At the r2SCAN+rVV10 level, La2InTe in Cmcm shows a shear modulus of 28 GPa and a Young's modulus E of 72 GPa.
According to r2SCAN+rVV10, cubic Hf3N4 has a volumetric mass density of 13.15 g/cm^3, a formation energy with respect to competing phases of 63 meV/atom and a crystal binding energy relative to isolated atoms of 7.49 eV per atom. Experimentally, it has a density of 13.06 g/cm³ (cubic (c-Hf3N4)).
According to DFT (PBEsol), marcasite-type NiSe2 has a bulk modulus B of 109 GPa.
According to r2SCAN+rVV10, Al2(CN2)3 in R-3c has a volumetric mass density of 2.50 g/cm^3, a formation energy with respect to competing phases of 59 meV/atom and a crystal binding energy relative to isolated atoms of 5.97 eV per atom.
At the r2SCAN+rVV10 level, AuAsO4 in C2/c shows a calculated E_gap of 2.4 eV.
According to r2SCAN meta-GGA, beta-Ti3Au in Pm-3n has a mean absorption cross section per unit volume of a small sphere in water at wavelengths from 400 to 700 nm of 18.5 μm² per μm³.
According to QSGW, Zn2GeSiAs4 in I-4 has a calculated E_gap of 1.8 eV.
According to r2SCAN meta-GGA, the (111) surface of Sc2Ge2O7 in P2_1/c has a γ_surf of 1.2 J m⁻².
According to r2SCAN meta-GGA, the (023) surface of Ti4CuN2 in Cmcm has a γ_surf of 2.2 J m⁻².
At the r2SCAN meta-GGA level, the (0001) surface of MgZr4C3 in R-3m shows a γ_surf of 1.3 J m⁻².
According to HSEsol, CsRb2LuTe3 in C2/m has a net magnetic moment μ of 0.0 μ_B/atom.
At the r2SCAN meta-GGA level, C5N4 in R3c shows a bulk modulus B of 2 GPa. As measured, it has a bulk modulus of 4.4 GPa (equation of state under compression).
According to r2SCAN+rVV10, harmonic, Sc3Ag4Zn2 in Cccm has a r2SCAN rms vibrational amplitude of Zn per Cartesian direction at 298 K of 0.120 Å.
According to HSE06 hybrid DFT, ScCrVSe4 in Cm has a calculated lowest direct bandgap of 1.48 eV.
According to r2SCAN meta-GGA, SmTh3Sn12 in P4/mmm has a principal plasma energy ratio ħω_p,mid/ħω_p,max of 1, a solar-weighted absorptance of a planar surface of 25 %, a T_vis (daylight, 200 nm thick film) of 0.00 %, a −Re(ε)/Im(ε) at a wavelength of 555 nm of 0.62, an optical reflectance for 555 nm light of 68 % and a reflectance contrast between polarisations at 555 nm of 2 points.
According to linear response in r2SCAN, hexagonal NbB2 has an electron-phonon coupling constant λ of 0.81. In the lab, NbB2 (P6/mmm) shows an electron–phonon coupling constant of 0.36 (polycrystal, by McMillan's formula, McMillan formula from calorimetric Tc and Debye temperature).
According to r2SCAN+U, LaMoO3 in Pnma (temperature: 300, grain: 50) has a four-phonon scattering fraction for heat-carrying modes at 300 K from the Boltzmann transport equation with r2SCAN+U of 7.9 %, a Λ50 (r2SCAN+U phonon BTE, 300 K) of 42.3 nm and a r2SCAN+U lattice thermal conductivity at 300 K for a grain size of 50 nm, normalized to the bulk value of 57.6 %.
According to Boltzmann equation in the hybrid HSE06, La2W2O9 in P-1 has a coherence fraction κC/κL at 300 K (HSE06, BTE) of 22.73 %, a lattice thermal conductivity anisotropy ratio κ_max/κ_min at 300 K (BTE, HSE06) of 1.67, a smallest eigenvalue of the HSE06 κl tensor at 300 K of 1.50 W/m-K, a mean relative phonon linewidth at 300 K (BTE, HSE06) of 2.93 % and a direction-averaged lattice thermal conductivity κ_lat at 300 K from the HSE06 phonon BTE of 1.96 W/m-K.
At the r2SCANh, of the electrons alone, at long wavelengths level, NaGaTe2 in I4/mcm shows a double refraction of 0.430 and a refractive index n of 2.740.
At the Boltzmann equation in r2SCAN+rVV10 level, ScIn3S6 in I41/amd (temperature: 300) shows a BTE-calculated mean phonon thermal conductivity κph at 300 K using the r²SCAN functional of 2.50 W/m-K, a minimum principal component of κph(300 K) from the BTE at the r²SCAN level of 2.49 W/m-K, a ratio of largest to smallest principal lattice thermal conductivity at 300 K from the phonon Boltzmann equation at the r²SCAN level of 1.01, an average phonon linewidth-to-frequency ratio at 300 K from the Boltzmann transport equation with r2SCAN of 2.44 % and a fractional contribution of intermode tunnelling to κph at T = 300 K from the phonon Boltzmann equation in r2SCAN of 12.16 %.
At the anisotropic Eliashberg theory in r2SCAN level, Hf3ZrN4 in P6_3/mmc shows a superconducting transition temperature from anisotropic Eliashberg theory with the r2SCAN functional of 4.3 K.
At the r2SCAN meta-GGA level, Sc4S3 in Cmmm shows a net magnetic moment μ of 0.0 μ_B/atom.
According to r2SCAN meta-GGA, the (110) surface of Sr3Fe2O5 in Immm has a γ_surf of 0.9 J m⁻².
At the DFT (PBEsol) level, Cu2ZrTe3 in C2/m shows a volumetric mass density of 6.92 g/cm^3, a formation energy with respect to competing phases of -13 meV/atom and a DOS at EF of 0.07 per eV per atom.
At the r2SCAN meta-GGA level, FeCo5Ga4 in P4/mmm shows a principal plasma energy ratio ħω_p,mid/ħω_p,max of 1, a solar-weighted absorptance of a planar surface of 46 %, a T_vis (daylight, 10 nm thick film) of 22 %, a −Re(ε)/Im(ε) at a wavelength of 633 nm of 0.00, an optical reflectance for 633 nm light of 51 % and a reflectance contrast between polarisations at 633 nm of 2 points.
According to r2SCAN+rVV10, the (010) surface of Cs2TeS2 in Cmc21 has a γ_surf of 0.3 J m⁻².
According to r2SCAN+rVV10, the (114) surface of Cu2ZnGeTe4 in I-4 has a γ_surf of 0.6 J m⁻².
At the r2SCAN meta-GGA level, CaNi4O8 in R-3m shows a maximum magnetic moment on an individual atom of 1.66 μ_B, a volume magnetization μ0M of 0.00 T and an energy change from FM to the most stable non-FM ordering of -5 meV per magnetic atom.
According to Boltzmann equation in r2SCAN, huntite-type YGa3(BO3)4 in R32 has a fractional contribution of intermode tunnelling to κph at T = 300 K from the phonon Boltzmann equation in r2SCAN of 10.73 %, a ratio of largest to smallest principal lattice thermal conductivity at 300 K from the phonon Boltzmann equation at the r²SCAN level of 1.31, a minimum principal component of κph(300 K) from the BTE at the r²SCAN level of 4.62 W/m-K, an average phonon linewidth-to-frequency ratio at 300 K from the Boltzmann transport equation with r2SCAN of 1.84 %, a BTE-calculated mean phonon thermal conductivity κph at 300 K using the r²SCAN functional of 5.10 W/m-K and a r²SCAN κl,avg at T = 300 K and grain size d = 20 nm of 3.14 W/m-K.
According to r2SCAN meta-GGA, Cu2ZnSiSe3S in P1 (temperature: 300) has a phonon thermal conductivity κph in the direction where it is highest, from the Boltzmann equation with r2SCAN at 300 K of 4.77 W/m-K, a mean κ_lat at 300 K with no phonon–isotope scattering (r2SCAN phonon BTE) of 4.62 W/m-K, a four-phonon contribution to the total scattering rate of heat-carrying phonons at 300 K (BTE, r2SCAN) of 11.7 %, a thermal-conductivity-weighted median phonon mean free path at 300 K from r2SCAN BTE calculations of 134.8 nm, an a-axis lattice thermal conductivity at 300 K (r2SCAN, phonon BTE) of 4.67 W/m-K and a phonon thermal conductivity along b at 300 K from r²SCAN Boltzmann transport calculations of 4.55 W/m-K.
At the r2SCAN+D4 level, HfGeTe4 in Cmc2_1 shows a phonon thermal conductivity κph in the direction where it is highest, from the Boltzmann equation with r2SCAN at 300 K of 6.32 W/m-K.
According to Boltzmann equation in r2SCAN, with O's mass set to 9.3, Zn2HfO4 in C2/m (temperature: 300, mass of: O, mass: 9.3) has an orientation-averaged phonon thermal conductivity at 300 K from the Boltzmann transport equation using r²SCAN and a modified mass for one element of 15.41 W/m-K, a lattice thermal conductivity along the most conductive direction at 300 K (BTE, r2SCAN, atomic mass of one element changed) of 20.91 W/m-K, a lattice thermal conductivity along the least conductive direction at 300 K (BTE, r2SCAN, one element's atomic mass modified) of 10.31 W/m-K, a κL,max/κL,min at 300 K (r²SCAN, BTE, mass of one element modified) of 2.03, a κ_lat (avg., isotopically pure, 300 K, r2SCAN-BTE, mass of one element modified) of 15.72 W/m-K and an average frequency-normalised phonon broadening at 300 K from Boltzmann transport in r2SCAN with a modified mass for one element of 1.86 %.